Mn2As2O7 (C2/m): theory against experiment

Curie-Weiss temperature
- calculated, r2SCAN+U: -26 K
- lab: -28 K (by magnetic susceptibility)

Volume
- calculated, r2SCAN+U+rVV10: 12.58 Å³/atom
- calculated, r2SCAN+rVV10: 12.46 Å³/atom
- calculated, r²SCAN: 12.61 Å³/atom
- calculated, r2SCAN+U: 12.72 Å³/atom
- lab: 12.57 Å³/atom (295 K, diffraction)